Simulation summary

Task: estimate the PET-OMat-S (machine-learned potential) result for ScB2N3 in P3m1.
Answer: volume 8 Å³/atom

Task: estimate the GFN1-xTB (tight binding) result for WZ AlAs.
Answer: volume 22 Å³/atom
Experimentally, AlAs (F-43m) has a volume of 22.67 Å³/atom (diffraction).

Q: What does PET-OMAD-S (machine-learned potential) give for Cu2PbPAs in P4mm?
A: The volume is 20 Å³/atom.

Task: estimate the LDA result for ordered GaP0.4As0.4Sb0.2 in R3m.
Answer: volume 22 Å³/atom

Q: What does PET-MAD-S 1.6 (machine-learned potential) give for CuIn2AsS2 in I-4m2?
A: The volume is 23 Å³/atom.

Q: What does SevenNet-0 (machine-learned potential) give for Ti2CrN3 in P-3m1 (+3% uniaxial strain along [0001])?
A: The volume is 10 Å³/atom.

Task: estimate the PBE result for Lu2FeIn3 in P6_3/mmc.
Answer: volume 23 Å³/atom

Task: estimate the PET-OMAD-S (machine-learned potential) result for TaWGe in P3m1.
Answer: volume 17 Å³/atom